First-principles data

Measurements on HgIn2Te4 (I-4) find a volume of 33.81 Å³/atom (diffraction). With PBEsol, at 300 K with vibrations, on the crystal relaxed again in that, we obtain for HgIn2Te4 in I-42m a volume of 34.5 Å³ per atom. With r2SCANh, we obtain for antifluorite K2Se in Fm-3m (on the r2SCAN+rVV10 structure) a theoretical least direct gap of 3.26 eV.